First-principles data

| Compound | Symmetry | System | measured | Functional | Remark | Calculated energy band gap [eV] |
|---|---|---|---|---|---|---|
| Cd$_{4}$Te$_{3}$Se | P-43m, No. 215 | shear strain of +5.4% between the [001] and [110] directions | - | DFT-LDA | - | 0.31 |
| orthorhombic MgSiN2 | Pna21 | - | band gap 5.6 eV (wurtzite-type superstructure, orthorhombic, powder, X-ray absorption and emission spectroscopy) | PBE+D3(BJ) | - | 4.02 |
| ZrNbZn2 | Amm2 | - | - | r²SCAN | - | 0.00 |
| ZrSiO$_{4}$ | P2$_{1}$/c, No. 14 | - | ZrSiO4 (I41/amd): band gap 7.1 eV (estimate from synchrotron-excited luminescence spectra) | HSE | - | 4.28 |
| Sn$_{4}$PtCo | P4/mmm, No. 123 | - | - | RPBE | - | 0.00 |
| HfTiOs2As2 | Amm2 | -1% biaxial strain in the (100) plane | - | DFT-LDA | - | 0.00 |
| BaSrZr2O6 | Amm2 | +3.6% biaxial strain in the (001) plane, other dimensions held | - | GGA-PBEsol | - | 2.96 |
| Y2AlBN4 | Cm | at 7.5 GPa | - | r²SCAN | - | 2.23 |
| Pt$_{8}$SiGe$_{3}$ | P-6m2, No. 187 | - | - | GGA-PBEsol | - | 0.00 |
| OsGe | P213 | - | - | GW (G0W0@PBE) | doubtful: the step to a band edge, which was taken from another method's bands, may not hold here | 0.59 |
| Zr$_{2}$ScKO$_{6}$ | Amm2, No. 38 | - | - | GGA-PBEsol | - | 3.45 |
| In$_{4}$P$_{3}$As | Cm, No. 8 | - | - | PBEsol+D3 | - | 0.29 |
| Ti2SiGeO8 | Immm | +1.5% biaxial strain in the (001) plane | - | DFT-LDA | - | 1.04 |
| ThIrCd | P-62m | - | - | r²SCAN | - | 0.00 |
| Ru$_{2}$CaSrO$_{6}$ | P4/mmm, No. 123 | - | - | r²SCAN | - | 0.00 |
| YbNaS$_{2}$ | R-3m, No. 166 | at the lattice parameters of NaYbSe$_{2}$ | unstrained YbNaS2 (R-3m): band gap 2.7 eV (optical absorption) | GGA-PBE | 4f levels left out | 2.68 |